Computed values

According to MACE-MPA-0 (machine-learned potential), mitrofanovite Pt₃Te₄ (No. 166) (under 2 GPa) has a cell volume per atom of 24.0 Å3/atom. In the lab, Pt3Te4 (R-3m) at ambient pressure shows a volume of 23.21 Å³/atom (diffraction).